Calculated properties

* TaMoSe₂Te₂ (space group P3m1): SCAN DOS within ~0.4 eV of EF 0.399 states/eV per atom
* NbSe2, sheet, under +0.5% of biaxial strain in its plane: DFT (LDA) DOS within ~0.4 eV of EF 0.713 states/eV per atom
* Ti₂Sn₂MoSe₁₀ (space group C2): DFT (LDA) DOS within ~0.4 eV of EF 0.487 states/eV per atom
* ullmannite-type NiSbSe, V_Sb⁰, 24 atoms per supercell: DFT (PBE) DOS within ~0.4 eV of EF 0.524 states/eV per atom
* fcc Sc: DFT (r2SCAN) DOS within ~0.4 eV of EF 1.807 states/eV per atom, arithmetic mean of the Voigt and Reuss shear moduli 17.81 GPa, aggregate Young's modulus Y (VRH) 47.85 GPa, elastic tensor component C11 61.61 GPa, elastic tensor component C12 45.65 GPa, elastic tensor component C44 30.22 GPa [lab value: Sc (P63/mmc): shear modulus 29.1 GPa (CRC handbook value); Sc (α, P63/mmc): Young's modulus 74.4 GPa (300 K)]
* Ta2Mo2AsP3 (space group Cm): DFT (PBEsol) DOS within ~0.4 eV of EF 0.353 states/eV per atom
* TaNbC₂ (space group P6̄m2): DFT (PBE) DOS within ~0.4 eV of EF 0.417 states/eV per atom
* GaB3N2P2 (space group Cm): PBE+D3(BJ) DOS within ~0.4 eV of EF 0.092 states/eV per atom
* Nb, V_Nb⁰, 32 atoms per supercell: rSCAN (remark: doubtful) DOS within ~0.4 eV of EF 1.222 states/eV per atom
* TaNbN₂ (space group P6̄m2), Bi_Ta, 1 out of 9: DFT (r2SCAN) DOS within ~0.4 eV of EF 0.173 states/eV per atom
* NiAs-type CrTe (space group P63/mmc), (11-20) surface, 4.1 Å film: WC DOS within ~0.4 eV of EF 0.638 states/eV per atom, spin polarisation near the Fermi level 94.63 %, maximum local spin moment 4.174 μB
* ThCoSi₃ (space group I4mm), V_Co⁰, 25 atoms per supercell: DFT (PBEsol) DOS within ~0.4 eV of EF 0.422 states/eV per atom